In2Ga2N3As in P3m1, +1.6% uniaxial strain along [0001], other dimensions held / r2SCAN / density of states within about 0.2 eV of the Fermi level: 0.081 states/eV per atom / energy relative to the unstrained cell: 2.853 meV/atom / uniaxial stress, positive in tension: 3.489 GPa
FeAlSn in I4mm, +2.25% biaxial strain in the (001) plane / PBEsol / net magnetic moment: 0.33 μB/atom
La4In5Te13 in Pbam / SevenNet-0 (machine-learned potential) (remark: without LO-TO splitting) / highest zone-center phonon frequency: 151 cm-1
Ti3Re8Al in P3m1, -3% biaxial strain in the (0001) plane / r2SCAN / energy relative to the unstrained cell: 41.14 meV/atom / mean in-plane stress, positive in tension: -14.35 GPa
Hf3Mn2Ag in P4/mmm / PBEsol / volume: 16.6 Å³/atom
S in I4/mmm / optB88-vdW / density of states within about 0.2 eV of the Fermi level: 0.346 states/eV per atom / mean Fermi velocity: 8.334 10⁵ m/s
Zr3VTa6Si8 in P1 / PBEsol (remark: doubtful) / largest spin moment on one atom: 0.376 μB
TiRuRhB in F-43m / PET-OMat-S (machine-learned potential) / shear modulus (Hill average): 74.36 GPa / Young's modulus (Hill average): 202.7 GPa / elastic constant C11: 400.6 GPa / elastic constant C12: 170.2 GPa / elastic constant C44: 55.07 GPa / Poisson's ratio (Hill average): 0.363
ordered Hf0.5Ti0.5MoO5 in P-1 / MACE-MPA-0 (machine-learned potential) (remark: without LO-TO splitting) / highest zone-center phonon frequency: 915 cm-1
Ag7Zn3 in C2/m / PET-OMat-S (machine-learned potential) / lowest optical phonon at the zone centre (negative if imaginary): 35.31 cm⁻¹
KBi2NbO6 in C2/m / LDA / calculated smallest direct gap: 3.038 eV
2H-NbS2 / rev-vdW-DF2 / volume: 18.8 Å³/atom
Ni in Fm-3m, +1.5% uniaxial strain along [111] / BLYP / density of states within about 0.2 eV of the Fermi level: 1.691 states/eV per atom / mean Fermi velocity: 2.759 10⁵ m/s / spin polarisation near the Fermi level: -80.45 % / largest spin moment on one atom: 0.624 μB; vs measured: unstrained Ni (Fm-3m): ordered moment 0.62 μB (for Ni, neutron scattering)
GeC in P3m1, at 20 GPa / PBEsol / calculated smallest direct gap: 3.332 eV
Pb4SbAsBr2 in I-4m2, +3% biaxial strain in the (001) plane / HSE06 (remark: doubtful: the gap is so narrow that the bands may be crossed or inverted) / calculated band gap: 0.12 eV
BeAs2 in C2/c, -1.6% biaxial strain in the (001) plane / HSE06 / longest distance from As to its first shell of neighbours: 2.416 Å / strain normal to the (001) plane: 1.105 %
Cd3HfRh8 in P3m1 / BLYP / density of states within about 0.4 eV of the Fermi level: 0.908 states/eV per atom
C3H9ClSi in P21/m, at 8 GPa / HSE06+BSE / binding energy of the lowest direct exciton: 1.137 eV / refractive index at 589 nm with excitons: 1.845
Cu4AlGaO7 in P63/mmc / r2SCAN / formation energy: -1.31 eV/atom
Sr2Lu2O5 in P4/mmm / HISS+SOC / volume: 15.9 Å³/atom
Bi2SeO6 in Ccce / r2SCAN / volume: 13.9 Å³/atom
BaMgAu in P-62m, +1.5% uniaxial strain along [11-20] / PBEsol / energy relative to the unstrained cell: 0.245 meV/atom / uniaxial stress, positive in tension: 0.181 GPa
Zr3Mo3Ge2Si in P-62m, on the lattice of Zr3Ru3Ge2Si / r²SCAN+rVV10 / density of states within about 0.2 eV of the Fermi level: 0.983 states/eV per atom
CdZr3N in Cmcm / MACE-MPA-0 (machine-learned potential) (remark: without LO-TO splitting) / highest zone-center phonon frequency: 437 cm-1